DFT results

GLLB-SC gives SnSi4 [Cm] (+0.5% biaxial strain in the (010) plane) a mean electron mass of 0.26 electron masses.

r2SCAN predicts that LaYAl2O6 [P4/mmm] has a density of 6.027 g/cm³, a mean distance to the nearest neighbour of 2.010 Å, a lattice constant a of 3.734 Å, a lattice constant c of 7.466 Å and a mean distance from the Al site to its 6 nearest neighbours of 1.867 Å.

PET-MAD-S 1.6 (machine-learned potential) predicts that TlPbI3 [Cmcm] (+3% shear strain between [001] and [100]) has an energy relative to the unstrained cell of 0.808 meV/atom and a shear stress of 0.204 GPa.

r2SCAN gives Nb2MoWFe8 [P3m1] a density of states within about 0.4 eV of the Fermi level of 0.950 states/eV per atom, a spin polarisation near the Fermi level of 13.57 % and a largest spin moment on one atom of 2.483 μB.

LAK gives 4H-SiC [P63mc] (-1% uniaxial strain along [11-20]) a calculated band gap of 2.95 eV. Experiment gives unstrained SiC (4H, P63mc) a band gap of 3.1 eV (298 K).

rev-vdW-DF2 gives Sn3GeO4 [Cm] (pressure: 4 GPa) a mean electron mass of 0.28 electron masses.

PET-OMat-S+D3(BJ) (machine-learned potential) gives GaAlAsSb [R3m] (shear strain of +4.5% between the [0001] and [1-100] directions) an energy relative to the unstrained cell of 4.371 meV/atom and a shear stress of 1.206 GPa.

LDA predicts that TiSnS4 [P2/m] (pressure: 4 GPa) has a density of states within about 0.2 eV of the Fermi level of 0.181 states/eV per atom.

PBE predicts that ZrTi2N3 [P-3m1] (+1.5% uniaxial strain along [0001]) has a mean transverse strain of -0.435 %.

r2SCAN gives CoPt2NiAl4 [I4mm] a density of states within about 0.2 eV of the Fermi level of 0.348 states/eV per atom, a spin polarisation near the Fermi level of 5.79 % and a largest spin moment on one atom of 1.110 μB.

PET-OMat-S (machine-learned potential) gives zinc-blende GaSb [F-43m] a volume of 30.0 Å³ per atom.

PBEsol predicts that PbRhPAs [P3m1] has a density of states within about 0.2 eV of the Fermi level of 0.467 states/eV per atom and a mean Fermi velocity of 6.291 10⁵ m/s.

rVV10 predicts that TiV [P-6m2] has a density of states within about 0.2 eV of the Fermi level of 1.825 states/eV per atom and a mean Fermi velocity of 2.378 10⁵ m/s.

PBE gives L10 PtZn ((001) plane strained biaxially by -3.6%) (remark: without LO-TO splitting) a top optical phonon of 201 cm⁻¹.

LDA (VWN) gives PdFePtNi [Pmmm] (remark: doubtful) a mean Fermi velocity of 2.760 10⁵ m/s.

PBEsol+SOC predicts that half-Heusler TiCoSb has a calculated smallest direct gap of 1.789 eV.

PBEsol predicts that cubic Ag2O (pressure: 2 GPa) has a volume of 17.3 Å³ per atom. Experiment gives Ag2O (Pn-3m) at ambient pressure a volume of 17.50 Å³/atom (diffraction).

PBE+D3(BJ) predicts that InGaZnO4 [R3m] (remark: doubtful: it includes the strain energy of another functional's geometry) has an energy of formation of -1.68 eV per atom.

PBE+D3(BJ) predicts that MgInS2I [P2/m] has a volume of 26.5 Å³ per atom.

r2SCAN+D3(BJ) predicts that SnSSe [P3m1] (+2.4% biaxial (0001) strain at constant perpendicular cell length) has an energy relative to the unstrained cell of 12.69 meV/atom and a mean in-plane stress, positive in tension of 3.329 GPa.

PET-OMAD-S (machine-learned potential) gives WSeTe [Pnnm] (remark: doubtful: it includes the strain energy of another functional's geometry) an energy of formation of -0.31 eV per atom.

r2SCAN+D3(BJ) gives TiMoS4 [P-6m2] ((0001) plane strained biaxially by +1.5%) an energy relative to the unstrained cell of 6.020 meV/atom and a mean in-plane stress, positive in tension of 3.615 GPa.

spline MEAM (force field) gives open-framework Si (Si24) [Cmcm] ((001) plane strained biaxially by -1.5%) a lowest optical phonon at the zone centre (negative if imaginary) of 60.93 cm⁻¹.

SevenNet-l3i5 (machine-learned potential) predicts that ThOs2B2 [Fddd] (+1.5% biaxial (010) strain at constant perpendicular cell length) (remark: without LO-TO splitting) has a top optical phonon of 768 cm⁻¹.

PET-MAD-S 1.6 (machine-learned potential) gives Zn4Ta2O9 [P-3c1] (-1.5% biaxial (0001) strain at constant perpendicular cell length) an energy relative to the unstrained cell of 6.973 meV/atom and a mean in-plane stress, positive in tension of -7.097 GPa.

PBE gives a sheet of NbSSe (remark: doubtful) a work function of 5.86 eV.

PBE gives BaCaZr2O6 [Imm2] (under uniaxial strain of -1.5% in the [100] direction) a volume of 14.2 Å³ per atom.

PBEsol predicts that AlVO4 [P-42_1m] (pressure: 16 GPa) has a lattice constant a of 4.462 Å, a lattice constant c of 5.322 Å, a density of 4.447 g/cm³, a mean distance to the nearest neighbour of 1.777 Å, a shortest distance from Al to its first shell of neighbours of 1.774 Å and a longest distance from Al to its first shell of neighbours of 1.774 Å.

PBE gives PbSi5N8 [R-3m] a volume of 9.7 Å³ per atom.

r2SCAN gives Mn2Ni4InGa [R-3m] a net moment of 1.16 μB per atom. When Mn2Ni4InGa (alloy, Fm-3m) is measured, the saturation moment per atom is 1.034 μB (6 K, SQUID magnetometry).

r2SCAN predicts that AlInN2 [Cm] (+1.5% biaxial (001) strain at constant perpendicular cell length) has a mean electron mass of 0.18 electron masses.

TPSS gives Ca2LaCP [P4mm] (pressure: 4 GPa) a density of states within about 0.2 eV of the Fermi level of 0.283 states/eV per atom.